HSE run on AlGaB2N4 in R3m, under biaxial strain of +1% in the (0001) plane, other dimensions fixed finished: calculated Eg^dir = 5.005 eV
GGA-PBEsol run on CsScTe2 in R3m finished: bulk elastic modulus = 32 GPa
DSH run on Lu4Ba3O9 in R32 finished: calculated Eg^dir = 6.030 eV; vs lab value: Lu4Ba3O9 (R3): band gap 5.64 eV (powder, diffuse reflectance)
mBJ run on HfZnN2 in I41/amd finished: calculated band gap = 2.0 eV
r²SCAN run on TiHf3CN3 in Pm-3m, at the lattice parameters of Hf3ZrCN3 finished: calculated band gap = 0.0 eV
HSE run on NbNiCuAl in P63mc finished: calculated band gap = 0.0 eV
PET-MAD-S 1.6 (machine-learned potential) run on ZnCu2SiS2Te2 in C2 finished: arithmetic mean of the Voigt and Reuss shear moduli = 30.77 GPa, polycrystalline Young's modulus (Hill) = 79.92 GPa, Poisson's ratio from the Hill-averaged bulk and shear moduli = 0.298, vL (polycrystal) = 4.572 km/s, transverse acoustic velocity vT in polycrystalline form = 2.450 km/s, Debye temperature ΘD from the average sound velocity = 291.4 K
HSE06+D3(BJ) run on ScGeSe3 in R-3 finished: bulk elastic modulus = 38 GPa